DFT results

With GW (G0W0 from PBE), we obtain for Be1 O2 Zn1 (P3m1) a calculated band gap of 4.06 eV. With r2SCAN meta-GGA, we obtain for Cd3 Hg1 S6 Zn2 (Cm) (uniaxial strain ε = +2.4% along [100]) a calculated band gap of 1.29 eV. With LDA (VWN), we obtain for ditantalum nitride (I4_1/amd) a calculated band gap of 0.00 eV. Measurements on Ta2N (hexagonal, P63/mmc) find a band gap of 0 eV (metallic, no gap). Calculations on H1 In1 O2 (Pmn2_1) with PBE0@PBE yield a calculated band gap of 3.94 eV. Measurements on it find an optical gap of 3.7 eV (at an unstated temperature, by diffuse reflectance, on a powder). With r2SCAN meta-GGA, we obtain for RuNi (P-3m1) a calculated band gap of 0.00 eV. With r2SCAN meta-GGA, we obtain for Al2 Cd1 O6 Zn2 (R3m) a calculated band gap of 1.04 eV. With HSE06@PBE, we obtain for As3 B1 Ga2 (Imm2) a calculated band gap of 1.14 eV. With HSE06 hybrid DFT, we obtain for SnS2 (I-42d) a calculated band gap of 2.64 eV. In the lab, SnS2 (P-3m1) shows a band gap of 2.28 eV (single crystal, XPS and inverse photoemission). Calculations on Al1 In2 P1 Sb2 (I-4m2) with HSE06@PBE yield a calculated band gap of 0.82 eV. Calculations on ScYO3 (P3m1) with GW (G0W0 from PBEsol) yield a calculated band gap of 5.60 eV. Experiment gives ScYO3 (phase not stated) a band gap of 5.8 eV (film, co-sputtered on Ge). Calculations on LiTiZr2 (Pmm2) (at 6 GPa) with DFT (PBE) yield a calculated band gap of 0.00 eV. Calculations on Se1 Sn2 Te1 (P4/mmm) (at 1.5 GPa) with HSE06 hybrid DFT yield a calculated band gap of 0.00 eV. With HSEsol, we obtain for copper(II) fluoride (Pbca) (+1% strain along [100], no Poisson relaxation) a calculated band gap of 4.75 eV. With DFT (PBE), we obtain for Zr2HfTaGe4 (Pmmm) (+0.5% biaxial strain in the (010) plane) a calculated band gap of 0.00 eV. With GW (G0W0 from PBEsol), we obtain for Al1 In1 O3 (R-3c) a calculated band gap of 3.67 eV. Calculations on Al1 In1 O6 Sc2 (R3) (R3 ordered phase, 46% dissimilar pairs) with r2SCAN0 yield a calculated band gap of 6.16 eV.